DFT (r2SCAN) gives IrCu2Ni (space group I4/mmm) a V/N of 12.1 Å3/atom.
DFT (LDA) gives monoclinic CoI3 (space group C2/m) a V/N of 28.3 Å3/atom.
PET-MAD-S 1.6 (machine-learned potential) predicts that tetragonal SeO2Br2 (space group P4/mmm) has a V/N of 21.7 Å3/atom.
PET-OMat-S (machine-learned potential) gives cubic CuAl (space group Pm-3m) a V/N of 13.2 Å3/atom. In experiments on CuAl (C2/m), the volume is 14.03 Å³/atom (diffraction).
r2SCAN+D4 predicts that monoclinic C6H10Se6 (space group C2) (6 GPa) has a V/N of 11.4 Å3/atom.
DFT (r2SCAN) gives monoclinic Ag2Sb2SeS5 (space group Cm) (6 GPa) a V/N of 21.2 Å3/atom.
DFT (PBEsol) predicts that B2 MnPd (space group Pm-3m) (-2% biaxial strain in the (111) plane) (remark: not the ground state) has a V/N of 14.1 Å3/atom. Experimentally, unstrained MnPd (Pm-3m) has a volume of 15.63 Å³/atom (diffraction).
DFT (PBEsol) predicts that cubic CdO (space group Fm-3m) ((001)-plane biaxial strain: +2%) has a V/N of 13.1 Å3/atom. In experiments on unstrained CdO (Fm-3m), the volume is 12.94 Å³/atom (diffraction).
SevenNet-0 (machine-learned potential) gives LaNiCuSi2 (space group P4/nmm) a V/N of 16.6 Å3/atom.
HSE06+D3(BJ) predicts that triclinic C2H5NO2 (space group P1) (4 GPa) has a V/N of 6.8 Å3/atom. As measured, C2H5NO2 (P1) at ambient pressure has a volume of 7.79 Å³/atom (290 K, diffraction).
r2SCAN+D3(BJ) predicts that orthorhombic ZrPdSi (space group Pnma) ((001)-plane biaxial strain: +1.5%) has a V/N of 16.5 Å3/atom.
DFT (PBEsol) predicts that monoclinic In2Se (space group C2/m) ((100)-plane biaxial strain: -2.4%) has a V/N of 26.1 Å3/atom.
mBEEF predicts that monoclinic MoPdSe4 (space group P21/c) has a V/N of 19.3 Å3/atom.
r2SCAN+D3(BJ) predicts that hexagonal ZrTe2 (space group P63mc) has a V/N of 31.5 Å3/atom.
BEEF-vdW gives orthorhombic Sc3CAs (space group Cmcm) a V/N of 17.4 Å3/atom.
MACE-MPA-0 (machine-learned potential) predicts that orthorhombic Ru3Pd3Al5Sn (space group Cmm2) has a V/N of 14.5 Å3/atom.
DFT (r2SCAN) gives trigonal LaTiNi2Ge2 (space group P-3m1) a V/N of 17.3 Å3/atom.
hybrid DFT (HSE06) predicts that rhombohedral Ta2W3Mo2 (space group R-3m) ((0001)-plane biaxial strain: +1%) has a V/N of 16.3 Å3/atom.
DFT (r2SCAN) predicts that Au3PSe4 (space group Pmn21) has a V/N of 24.8 Å3/atom.
DFT (PBEsol) predicts that cubic UAuCu4 (space group F-43m) (uniaxial strain ∥ [001]: +2.4%) (remark: not the ground state) has a V/N of 14.5 Å3/atom.
MS-B86bl gives In2Al2NP3 (space group P3m1) a V/N of 20.7 Å3/atom.
DFT (PBEsol) gives monoclinic La4IrRh3Au2 (space group Cm) a V/N of 22.3 Å3/atom.
HSEsol gives K2ZrTaO6 (space group Fm-3m) (+2.25% biaxial strain in the (001) plane) a V/N of 13.8 Å3/atom.
BEEF-vdW gives orthorhombic SnTe (space group Pnma) (uniaxial strain ∥ [010]: +1%) a V/N of 35.6 Å3/atom. Experimentally, unstrained SnTe (Fm-3m) has a volume of 31.11 Å³/atom (diffraction).
BEEF-vdW gives monoclinic Ta5W3N6 (space group C2/m) a V/N of 11.6 Å3/atom.
hybrid DFT (HSE06) predicts that trigonal Cd5MgSe4Te2 (space group P3m1) (uniaxial strain ∥ [11-20]: +0.8%) has a V/N of 30.7 Å3/atom.
r2SCAN+rVV10 predicts that cubic HfZrOsCo (space group F-43m) has a V/N of 16.7 Å3/atom.
DFT (PBEsol) gives Nb5W (space group Cmmm) a V/N of 17.1 Å3/atom.
hybrid DFT (HSE06) predicts that hexagonal Sc2O3 (space group P63/mmc) has a V/N of 12.2 Å3/atom. In experiments on Sc2O3 (Ia-3), the volume is 11.89 Å³/atom (296 K, diffraction).
PET-OMat-S (machine-learned potential) predicts that tetragonal Sc6AlN7 (space group I4/mmm) (6 GPa) has a V/N of 10.9 Å3/atom.
DFT (PBEsol) predicts that tetragonal LaPtAuIn2 (space group P4/nmm) has a V/N of 22.8 Å3/atom.
DFT (r2SCAN) gives Sc3Sb2Te (space group P63/mmc) a V/N of 25.6 Å3/atom.